We ran PBE+D3 on AlN in Fm3̄m (+1% uniaxial strain along [111]) (remark: without LO-TO splitting) and found that its highest zone-center phonon frequency is 454 cm-1. Experimentally, AlN (F-43m) has a highest zone-centre phonon of 646 cm⁻¹ (film, infrared spectroscopic ellipsometry).

When zinc-blende AlP in F4̄3m (+0.8% uniaxial strain along [110]) is calculated with PBEsol+D3, the energy relative to the unstrained cell is 0.497 meV/atom and the uniaxial stress, positive in tension is 0.951 GPa.

We ran DFT-PBEsol on Sn₂In₂Au in Aea2 and found that its longest distance from In to its first shell of neighbours is 3.444 Å.

We ran DFT-PBEsol on a 2D sheet of ordered W₀.₅Mo₀.₅S₂ (-2% uniaxial strain along a shortest lattice vector) and found that its transverse strain in the plane is 0.428 %.

We ran PW91 on ordered Hf₀.₈Zr₀.₂N in R3̄m (at 15 GPa) and found that its calculated band gap is 0.00 eV.

We ran DFT-PBEsol on CuInSn2O6 in Pmm2 (+1.2% uniaxial strain along [001]) and found that its net magnetic moment is 0.02 μB/atom.

We ran PET-OMAD-S (machine-learned potential) on BAl₅N₅P in P3m1 and found that its shear modulus (Hill average) is 110.5 GPa, its Young's modulus (Hill average) is 275.0 GPa, its elastic constant C11 is 353.1 GPa, its elastic constant C12 is 114.3 GPa, its elastic constant C13 is 79.28 GPa and its elastic constant C33 is 360.0 GPa.

When Sc₂Ge₃Te₆ in R3m (+1% biaxial strain in the (0001) plane) is calculated with rev-vdW-DF2, the density of states within about 0.4 eV of the Fermi level is 0.254 states/eV per atom, the energy relative to the unstrained cell is 1.361 meV/atom and the mean in-plane stress, positive in tension is 0.746 GPa.

When TiTa3Mo4 in Cmm2 (-0.5% biaxial strain in the (010) plane) is calculated with DFT (r2SCAN), the volume is 16.5 Å³/atom.

We ran DFT-PBE on In2Al3AsSb4 in Imm2 (on the lattice of Ga2Al3AsSb4) and found that its hole mass (harmonic mean over directions) is 0.136 m_e.

When VHfN₂ in P4/mmm is calculated with DFT (LDA) (remark: doubtful), the net magnetic moment is 0.11 μB/atom.

We ran rev-vdW-DF2 on In₂PCl in P6̄m2 (at 2 GPa) and found that its volume is 30.2 Å³/atom.

When LuTaO4 in I-4m2 is calculated with DFT-PBE, the calculated smallest direct gap is 2.962 eV.

When ilmenite-type TiNiO₃ (+2.4% biaxial strain in the (0001) plane, other dimensions held) is calculated with PET-OMat-S (machine-learned potential), the energy relative to the unstrained cell is 16.44 meV/atom and the mean in-plane stress, positive in tension is 10.09 GPa.

When SiC in Imm2 is calculated with DFT-PBEsol, the density of states within about 0.2 eV of the Fermi level is 0.210 states/eV per atom.

When Sc₃NTe₃ in P6̄2m is calculated with PET-OMat-S (machine-learned potential), the lowest optical phonon at the zone centre (negative if imaginary) is 61.11 cm⁻¹.

We ran SevenNet-l3i5 (machine-learned potential) on KO₃Cl phase II and found that its volume is 17.9 Å³/atom. Experimentally, KO3Cl (P21/m) has a volume of 17.05 Å³/atom (diffraction).

We ran DFT-PBE on MgSc6HfO12 in C2 and found that its lattice constant a is 11.71 Å, its lattice constant b is 9.160 Å, its lattice constant c is 5.802 Å, its density is 3.888 g/cm³, its mean distance to the nearest neighbour is 1.995 Å and its β of the conventional cell is 114.2 °.

We ran PET-OMAD-S (machine-learned potential) on Zn₂CdS₃ in P3m1 and found that its shear modulus (Hill average) is 26.62 GPa, its Young's modulus (Hill average) is 70.75 GPa, its elastic constant C11 is 108.0 GPa, its elastic constant C12 is 48.17 GPa, its elastic constant C13 is 44.71 GPa and its elastic constant C33 is 129.7 GPa.

We ran DFT (r2SCAN) on AgNb in P4/nmm (-1% biaxial strain in the (001) plane) and found that its strain normal to the (001) plane is 1.066 %.

When rhombohedral Sb₂Se₃ is calculated with DFT (LDA), the shear modulus (Hill average) is 32.36 GPa, the Young's modulus (Hill average) is 81.34 GPa, the elastic constant C11 is 105.7 GPa, the elastic constant C12 is 30.19 GPa, the elastic constant C13 is 40.17 GPa and the elastic constant C33 is 73.19 GPa.

When Ta₈Ag₂O₂₁ in C2/m is calculated with SevenNet-l3i5 (machine-learned potential), the formation energy is -2.52 eV/atom.

When Al₂EuSi₂ in P3̄m1 (+1.5% uniaxial strain along [0001], other dimensions held) is calculated with WC, the net magnetic moment is 1.37 μB/atom. Measurements on unstrained Al2EuSi2 (P-3m1) find a saturation moment per atom of 1.4 μB (single crystal, in a saturating field, 2 K, SQUID magnetisation).

When Nb4CN3 in Cmmm is calculated with LAK, the density of states within about 0.2 eV of the Fermi level is 0.363 states/eV per atom.

When Mg3CdO4 in Pm-3m (-1.5% biaxial strain in the (111) plane, other dimensions held) is calculated with DFT-PBE, the mean distance to the nearest neighbour is 2.196 Å, the shortest distance from Cd to its first shell of neighbours is 2.196 Å and the longest distance from Cd to its first shell of neighbours is 2.196 Å.

When WN in P6₃mc is calculated with PET-OMat-S (machine-learned potential), the shear modulus (Hill average) is 91.92 GPa, the Young's modulus (Hill average) is 250.2 GPa, the elastic constant C11 is 403.3 GPa, the elastic constant C12 is 249.9 GPa, the elastic constant C13 is 179.6 GPa and the elastic constant C33 is 723.6 GPa. Experiment gives WN (phase not stated) a Young's modulus of 390 GPa (single crystal).

When ordered Cd₀.₂₅Hg₀.₂₅Zn₀.₅Te in Cm (+3% uniaxial strain along [010]) is calculated with PBE+D3(BJ), the hole mass (harmonic mean over directions) is 0.087 m_e.

We ran DFT-PBEsol on ordered Hf₀.₂₅Zr₀.₇₅O₂ in I4̄2m (at 12 GPa) and found that its mean electron effective mass is 0.74 m_e.

We ran GFN1-xTB (tight binding) on InGa2As3 in Imm2 (+0.5% biaxial strain in the (010) plane) and found that its energy relative to the unstrained cell is 0.401 meV/atom and its mean in-plane stress, positive in tension is 0.530 GPa.

When Mo₂Ti₅C₃N₄ in Cm (+1.5% biaxial strain in the (001) plane) is calculated with MACE-MPA-0 (machine-learned potential), the volume is 10.1 Å³/atom.

When 2H-WSe2 in P63/mmc (at 3 GPa) is calculated with DFT (LDA), the calculated band gap is 0.68 eV. As measured, WSe2 (P63/mmc) at ambient pressure has a band gap of 1.35 eV (295 K, optical absorption and photoresponse).

When SnCu in R3̄m is calculated with DFT (r2SCAN), the density of states within about 0.2 eV of the Fermi level is 0.346 states/eV per atom and the mean Fermi velocity is 12.56 10⁵ m/s.